Calculations on Cr4 Ga1 Se8 (F-43m, cubic) with r2SCAN meta-GGA yield a highest magnetic moment on any atom of 2.85 μB, a saturation magnetisation μ_0M_s of 0.45 T, a modulus of the electron spin polarization P(EF) of 100 % and an energy advantage of parallel spin alignment over the best alternative arrangement of 24 meV per magnetic atom.
In experiments on Gd1 Ni1 (orthorhombic CrB type, Cmcm), the saturation moment per atom is 3.6 μB (earlier magnetization measurement). With DFT (PBE), we obtain for Gd1 Ni1 (P63/mmc, hexagonal) a highest magnetic moment on any atom of 6.99 μB, a saturation magnetisation μ_0M_s of 1.94 T, a modulus of the electron spin polarization P(EF) of 17 % and an energy advantage of parallel spin alignment over the best alternative arrangement of 2.9 meV per magnetic atom.
Calculations on Fe1 Mn2 O6 Ta1 (R3, rhombohedral) with r²SCAN+U yield a highest magnetic moment on any atom of 4.15 μB, a saturation magnetisation μ_0M_s of 0.51 T and an energy advantage of parallel spin alignment over the best alternative arrangement of -114 meV per magnetic atom.
Calculations on Co1 Cs1 S2 (Cmce, orthorhombic) with r2SCAN meta-GGA yield a highest magnetic moment on any atom of 2.09 μB, a saturation magnetisation μ_0M_s of 0.00 T and an energy advantage of parallel spin alignment over the best alternative arrangement of -286 meV per magnetic atom.
When Fe1 O2 Rb1 (Pbca) is measured, the ordered moment is 3.925 μB (for Fe, neutron powder diffraction). Calculations on Fe1 O2 Rb1 (I-42d, tetragonal) with r²SCAN+U yield a highest magnetic moment on any atom of 3.68 μB, a saturation magnetisation μ_0M_s of 0.00 T and an energy advantage of parallel spin alignment over the best alternative arrangement of -324 meV per magnetic atom.
Calculations on Cr2TiO5 (P-1) with r²SCAN+U yield a highest magnetic moment on any atom of 2.42 μB, a saturation magnetisation μ_0M_s of 0.00 T and an energy advantage of parallel spin alignment over the best alternative arrangement of -14 meV per magnetic atom.
With DFT (PBE), we obtain for Eu1 Ge1 (P21/c, monoclinic) a highest magnetic moment on any atom of 6.79 μB, a saturation magnetisation μ_0M_s of 1.57 T, a modulus of the electron spin polarization P(EF) of 96 % and an energy advantage of parallel spin alignment over the best alternative arrangement of 9 meV per magnetic atom.
Calculations on Fe3 Ir3 Ni1 Rh1 (R3m, rhombohedral) with r2SCAN meta-GGA yield a highest magnetic moment on any atom of 3.39 μB, a saturation magnetisation μ_0M_s of 0.26 T, a modulus of the electron spin polarization P(EF) of 61 % and an energy advantage of parallel spin alignment over the best alternative arrangement of -67.7 meV per magnetic atom.
With r²SCAN+rVV10, we obtain for MnFeTe2 (Pccm) a highest magnetic moment on any atom of 4.14 μB, a saturation magnetisation μ_0M_s of 0.00 T and an energy advantage of parallel spin alignment over the best alternative arrangement of -307 meV per magnetic atom.
In experiments on Mn2CrSbO6 (P21/c), the ordered moment is 4.8 μB (for Mn, 2 K, neutron powder diffraction). With r²SCAN+U, we obtain for Mn2CrSbO6 (R3) a highest magnetic moment on any atom of 4.17 μB, a saturation magnetisation μ_0M_s of 0.00 T and an energy advantage of parallel spin alignment over the best alternative arrangement of -31 meV per magnetic atom.
With DFT (PBE), we obtain for Cl2 F1 Gd2 N1 (P-4m2, tetragonal) a highest magnetic moment on any atom of 6.77 μB, a saturation magnetisation μ_0M_s of 0.00 T and an energy advantage of parallel spin alignment over the best alternative arrangement of -5.4 meV per magnetic atom.
Calculations on K6 Ni2 O7 (P-1, triclinic) with r2SCAN meta-GGA yield a highest magnetic moment on any atom of 1.88 μB, a saturation magnetisation μ_0M_s of 0.00 T and an energy advantage of parallel spin alignment over the best alternative arrangement of -178 meV per magnetic atom.